{"formula": "HT-PtTiGe", "sg": "Pnma, no. 62", "xc": "SCAN+rVV10", "density of states within about 0.4 eV of the Fermi energy [states/eV per atom]": 0.400}
{"formula": "PbH3Br", "sg": "Cmc21", "case": "at 2.5 GPa", "xc": "r²SCAN-L", "theoretical band gap [eV]": 3.06}
{"formula": "SbAuF6", "sg": "R-3", "xc": "TM", "remark": "doubtful: it includes the strain energy of another functional's geometry", "formation energy [eV atom⁻¹]": -1.84}
{"formula": "Fe2Pt3Pd2", "sg": "C2/m", "case": "spins parallel", "xc": "HSE06", "maximum site-projected spin moment [μB]": 3.530}
{"formula": "rhombohedral SnIn2PtO6", "sg": "R3, no. 146", "xc": "LDA", "formation energy [eV atom⁻¹]": -1.53}
{"formula": "orthorhombic WNbC2", "sg": "Pmm2, no. 25", "case": "+2% [100] uniaxial strain", "xc": "PET-OMAD-S (machine-learned potential)", "volume per atom [Å^3/atom]": 10.9}
{"formula": "ZrW2C3", "sg": "Immm", "xc": "PBEsol", "volume per atom [Å^3/atom]": 10.9}
{"formula": "MoZn6", "sg": "Fm-3m", "xc": "vdW-DF-cx", "density of states within about 0.2 eV of the Fermi energy [states/eV per atom]": 0.718, "VRH shear modulus G [GPa]": 51.47, "Young's modulus (Voigt–Reuss–Hill average) [GPa]": 134.1, "elastic stiffness constant C11 [GPa]": 150.5, "elastic stiffness constant C12 [GPa]": 94.41, "elastic stiffness constant C44 [GPa]": 77.26}
{"formula": "Y4IrO3", "sg": "Cmmm", "xc": "r²SCAN", "volume per atom [Å^3/atom]": 16.6}
{"formula": "orthorhombic Cu4CdSrO6", "sg": "Pmm2, no. 25", "xc": "rMS-RPBEl", "density of states within about 0.4 eV of the Fermi energy [states/eV per atom]": 0.293}
{"formula": "monoclinic AlIrCa2O6", "sg": "C2/m, no. 12", "xc": "PBEsol", "density of states within about 0.2 eV of the Fermi energy [states/eV per atom]": 0.577, "spin polarization around the Fermi energy [%]": -8.32, "maximum site-projected spin moment [μB]": 0.408}
{"formula": "B2 WMo", "sg": "Pm-3m, no. 221", "xc": "r²SCAN", "volume per atom [Å^3/atom]": 15.8}
{"formula": "C12H12Br4CuN2", "sg": "P-1", "case": "+0.8% biaxial strain in the (100) plane", "xc": "r²SCAN+D3(BJ)", "longest center-to-vertex distance in the Cu coordination polyhedron [Å]": 2.455}
{"formula": "NbSiC2", "sg": "P63mc", "xc": "PBEsol", "formation energy [eV atom⁻¹]": 0.13}
{"formula": "cubic VS", "sg": "Fm-3m, no. 225", "xc": "HSE06", "remark": "not the ground state", "total magnetic moment per atom [μB per atom]": 1.50}
{"formula": "SbInO3", "sg": "Pnma", "xc": "PBEsol", "harmonic mean of the directional hole effective masses [m0]": 1.703, "median energy of optical transitions [eV]": 5.721}
{"formula": "orthorhombic Ir2RbCs3Cl2Br10", "sg": "Pmm2, no. 25", "xc": "PBEsol", "density of states within about 0.4 eV of the Fermi energy [states/eV per atom]": 0.677, "spin polarization around the Fermi energy [%]": -27.51, "maximum site-projected spin moment [μB]": 0.562}
{"formula": "orthorhombic ZrCaO3", "sg": "Pnma, no. 62", "xc": "HSE06", "theoretical minimum direct energy gap [eV]": 5.588, "median energy of optical transitions [eV]": 9.960}
{"formula": "face-centered cubic W", "xc": "r²SCAN", "remark": "doubtful: the cell is unstable against strain in DFT", "elastic stiffness constant C11 [GPa]": 7.73, "elastic stiffness constant C12 [GPa]": 445.7, "elastic stiffness constant C44 [GPa]": -210.6}
{"formula": "cubic GdBa2SbO6", "sg": "Fm-3m, no. 225", "observed": "band gap 4.46 eV (UV-Vis reflectance)", "xc": "HSE06", "theoretical band gap [eV]": 5.63}
{"formula": "IrFe8", "sg": "I4/mmm", "xc": "SCAN+rVV10", "theoretical band gap [eV]": 0.00}
{"formula": "trigonal InPbCsCl6", "sg": "P312, no. 149", "xc": "mBJ", "remark": "doubtful", "conduction-band effective mass [m0]": 3.44}
{"formula": "monoclinic Al2Ga4N5P", "sg": "Cm, no. 8", "xc": "mTASK", "remark": "doubtful", "harmonic mean of the directional hole effective masses [m0]": 0.436}
{"formula": "ScSi2", "sg": "Cmcm", "observed": "ScSi2 (P6/mmm): volume 15.02 Å³/atom (diffraction)", "xc": "r²SCAN", "volume per atom [Å^3/atom]": 16.8}
{"formula": "orthorhombic Ga3Al3Mn2", "sg": "C222, no. 21", "case": "+1.2% biaxial strain parallel to (001)", "xc": "PBEsol", "longest center-to-vertex distance in the Mn coordination polyhedron [Å]": 2.740, "strain component in the direction normal to (001) [%]": -0.661}
{"formula": "hexagonal Al3Ti5C", "sg": "P63/mcm, no. 193", "case": "constrained to the Zr5Al3C lattice", "xc": "BEEF-vdW", "density of states within about 0.4 eV of the Fermi energy [states/eV per atom]": 1.083}
{"formula": "LaPtAs", "sg": "I41md", "xc": "HSE06", "volume per atom [Å^3/atom]": 22.6}
{"formula": "trigonal VBaNaF6", "sg": "P312, no. 149", "case": "-0.5% biaxial strain parallel to (0001)", "xc": "rSCAN", "total magnetic moment per atom [μB per atom]": 0.22}
{"formula": "tetragonal SnAg5Sb", "sg": "P4/mmm, no. 123", "xc": "r²SCAN", "density of states within about 0.2 eV of the Fermi energy [states/eV per atom]": 0.284}
{"formula": "VTi5C6", "sg": "C2/m", "xc": "BEEF-vdW", "remark": "doubtful: it includes the strain energy of another functional's geometry", "formation energy [eV atom⁻¹]": -0.82}
{"formula": "monoclinic C10H8BrN3O2", "sg": "P21/m, no. 11", "case": "+2% biaxial strain parallel to (001), zero out-of-plane strain", "xc": "rVV10", "remark": "doubtful: the k-points may have missed a band edge, or a crossing of bands", "harmonic mean of the directional hole effective masses [m0]": 5.298}
{"formula": "Sn2S3Se", "sg": "P3m1", "xc": "r²SCAN+D3(BJ)", "volume per atom [Å^3/atom]": 23.8}